Computed values

Task: estimate the r2SCAN+U result for Sr₂Cu₂VF₁₂ in P-1, #2.
Answer: ΔEf -3.05 eV per atom

Q: What does r2SCAN+rVV10 give for Cs2PbO2 in P-1?
A: The ρ_calc is 6.04 g/cm³, the energy relative to competing phases is -15 meV per atom and the cohesive energy per atom is 3.48 eV per atom.

Task: estimate the DFT (r2SCAN) result for MnIr₇ in Fm-3m, #225.
Answer: μ_0M_s 0.00 T and magnitude of the spin polarization at the Fermi level 0.00 %

Task: estimate the DFT (r2SCAN) result for ScGa₃S₆ in R3, #146.
Answer: shear modulus 27 GPa and Young's modulus 73 GPa

Q: What does r2SCAN+U give for MnP₂O₇ in P6₃/m, #176?
A: The K0 is 81 GPa.

Q: What does hybrid DFT (HSE06) give for Li2TiN2 in P-3m1?
A: The B (HSE06) is 139.8 GPa, the shear modulus (HSE06) is 129 GPa and the modulus of elasticity (HSE06) is 297 GPa.

Task: estimate the DFT (r2SCAN) result for zinc-blende InSb in F-43m.
Answer: ρ_calc 5.58 g/cm³, energy relative to competing phases -233 meV per atom, cohesive energy per atom 2.72 eV per atom and density of states at the Fermi level 0.00 per eV per atom
Experiment gives InSb (F-43m) a density of 5.775 g/cm³ (cubic, 300 K) and a cohesive energy of 523 kJ/mol.

Task: estimate the r2SCAN+rVV10 result for Zn₅In₂Te₈ in I-4m2, #119.
Answer: theoretical band gap 1.09 eV

Q: What does r2SCAN+U give for Ag₂Mn₃(P₂O₇)₂ in P-1, #2?
A: The K0 is 101 GPa.

Task: estimate the DFT (r2SCAN) result for ScGa in Cmcm.
Answer: volume 19.9 Å³ per atom
Experiment gives ScGa (Cmcm) a volume of 19.98 Å³/atom (diffraction).

Q: What does DFT (r2SCAN) give for LiAlSe₂ in I-42d, #122?
A: The net magnetization is 0.00 Bohr magnetons per atom.

Task: estimate the DFT (r2SCAN) result for Co₂Sc₂O₃Se₂ in Immm, #71.
Answer: K0 116 GPa

Q: What does DFT (r2SCAN) give for the (110) surface of TiOsGe in Ima2?
A: The surface energy per unit area is 2.05 J/m2.

Task: estimate the DFT (r2SCAN) result for the (11-20) surface of Sc₂Al in P6₃/mmc, #194.
Answer: surface energy per unit area 1.28 J/m2

Q: What does the RPA on formation and cohesion (on r2SCAN's orbitals) give for ZrTi₂N in Cmmm, #65?
A: The cohesive energy E_coh from ACFDT-RPA is 5.99 eV per atom.

Q: What does hybrid DFT (HSE06) give for Ca₃La(CN₂)₂F₅ in Cm, #8?
A: The volume is 13.1 Å³ per atom.

Q: What does r2SCAN+DMFT at 600 K with a fixed double counting give for TiMnPt₂ in P4/mmm, #123 (double counting: fixed, bands: r2scan, kelvin: 600)?
A: The proportion of states on the magnetic ions at the poorer edge of the DMFT band gap, defined as 0 if the gap is absent or set by a broad band is 0.00 % and the average long-lived magnetic moment of the Mn atoms from DMFT is 3.80 μB.

Q: What does DFT (r2SCAN) give for the (0001) surface of Mg₂NCl in R-3m, #166 (remark: may be polar)?
A: The surface energy per unit area is 1.61 J/m2.

Q: What does DFT (r2SCAN) give for PuRhB₄ in Pbam, #55?
A: The theoretical band gap is 0.00 eV.

Task: estimate the DFT (r2SCAN) result for the (100) surface of Ba2YTaO6 in I4/m.
Answer: surface energy per unit area 1.24 J/m2

Task: estimate the AFQMC on cohesion (with the RPA's size correction) result for K₂HgSe₂ in I4/mmm, #139.
Answer: auxiliary-field QMC cohesive energy E_coh 2.465 eV per atom and proportion of the cohesion energy arising from correlation effects 39 %

Q: What does DFT (r2SCAN) give for protoenstatite (MgSiO₃)?
A: The ρ_calc is 3.10 g/cm³, the energy relative to competing phases is 6 meV per atom and the cohesive energy per atom is 6.04 eV per atom.
In experiments on it, the density is 3.101 g/cm³ (protoenstatite, 298 K, X-ray diffraction).

Task: estimate the DFT (r2SCAN) result for BaSbO₂Cl in Cmcm, #63.
Answer: ρ_calc 5.15 g/cm³, energy relative to competing phases -49 meV per atom and cohesive energy per atom 4.64 eV per atom

Q: What does r2SCAN+rVV10 give for C4P2F12 in P-1?
A: The shear modulus is 6 GPa and the Young's modulus is 15 GPa.

Task: estimate the DFT (r2SCAN) result for Li₄BeF₆ in P-1, #2.
Answer: K0 36 GPa

Q: What does r2SCAN+rVV10 give for Rb₂SnO₂ in P-1, #2?
A: The ρ_calc is 4.47 g/cm³, the energy relative to competing phases is -12 meV per atom and the cohesive energy per atom is 3.71 eV per atom.

Task: estimate the DFT (r2SCAN) result for Bi₂CdO₅ in Pbca, #61.
Answer: net magnetization 0.00 Bohr magnetons per atom

Task: estimate the r2SCAN+rVV10 result for the (11-2) surface of AsSeS in C2/m, #12.
Answer: ionization potential (IP) 5.33 eV

Task: estimate the DFT (r2SCAN) result for Nb₃Mn₇FeIn in P3m1, #156.
Answer: net magnetization 0.00 Bohr magnetons per atom

Q: What does the RPA on the bulk modulus (on r2SCAN's orbitals) give for D022 TaAl₃ in I4/mmm, #139?
A: The B0 (RPA) is 132 GPa.

Task: estimate the r2SCAN+U result for Sc₄Cr₂O₉ in P-3c1, #165.
Answer: net magnetization 0.00 Bohr magnetons per atom

Q: What does r2SCAN+rVV10 give for MnNbOF₅·4H₂O in P2₁, #4?
A: The K0 is 20 GPa.